Calculated properties

Ag4F2S (space group I4/mmm, #139); DFT (LDA); atomic volume: 17.6 Å^3/atom
In2NbRu8Sc5 (space group P2/m, #10); DFT-PBEsol; D(E) averaged from about 0.4 eV below to about 0.4 eV above E_F: 0.777 states/eV per atom; G_Hill: 76.99 GPa; E_VRH: 201.6 GPa; VRH Poisson's ratio: 0.309; longitudinal wave velocity of the polycrystalline aggregate: 5.603 km/s; polycrystalline transverse sound velocity: 2.945 km/s
Sr2SiO4 (space group I4/mmm); DFT-PBEsol; ΔH_f: -2.97 eV per atom; vs expt.: Sr2SiO4 (phase not stated): formation enthalpy = -2304.5 kJ/mol (298 K)
CS2 (space group R-3m); r2SCAN+D3(BJ); elastic constant C44: 1.15 GPa
As2Ga3InN2 (space group R3m, #160), at 8 GPa; DFT-HSE06; theoretical band gap: 0.00 eV
LiMgFeO3 (space group Imm2), +1.5% uniaxial strain along [001]; DD-RSH-CAM; highest spin magnetic moment among all atomic sites: 4.370 μB
alpha-SeSn (space group Pnma, #62); DFT-HSE06; theoretical band gap: 1.11 eV; vs expt.: band gap = 0.9 eV (orthorhombic GeS type)
GeNi2S4 (space group Fd-3m, #227), under biaxial strain of +3% in the (001) plane; DFT-r2SCAN; calculated density: 4.472 g/cc; average nearest-neighbor distance ⟨d_NN⟩: 2.290 Å; shortest S–X distance (X in the first shell): 2.281 Å; longest S–neighbour distance in the first coordination sphere: 2.367 Å; out-of-plane strain ε_⊥ for the (001) orientation: -4.511 %
SSe5Sn2Ti (space group P3m1, #156); revTPSS (remark: doubtful); electron band mass: 0.65 m_0
HfS7SeSn3 (space group R3m, #160), under biaxial strain of -2.4% in the (0001) plane; DFT-r2SCAN; directional harmonic mean hole mass ⟨1/m_h*⟩⁻¹: 0.791 m_0; ΔE vs. the undeformed cell: 9.433 meV atom⁻¹; mean biaxial stress (tension positive): -2.668 GPa
Si8Ta5Ti (space group Amm2, #38); DFT-r2SCAN; D(E) averaged from about 0.4 eV below to about 0.4 eV above E_F: 0.383 states/eV per atom
MnMo2Zr (space group F-43m, #216), with the lattice vectors of TiMo2Mn; AM05; net spin moment: 0.00 μB/atom
CrRbS2 (space group C2/c, #15); DFT-HSE06 (remark: doubtful: it relaxed to a cell whose proportions differ from the given one's by over 8%); net spin moment: 0.00 μB/atom
Ga4Se3Te (space group Cm, #8); r2SCAN+D3(BJ); shortest Te–X distance (X in the first shell): 2.625 Å; longest Te–neighbour distance in the first coordination sphere: 2.630 Å
Cu2Pt (space group C2/m, #12), at 16 GPa; HISS; D(E) averaged from about 0.2 eV below to about 0.2 eV above E_F: 0.242 states/eV per atom
CrH6Na3 (space group C2/m, #12), under biaxial strain of -0.5% in the (001) plane; SevenNet-l3i5 (machine-learned potential); atomic volume: 11.5 Å^3/atom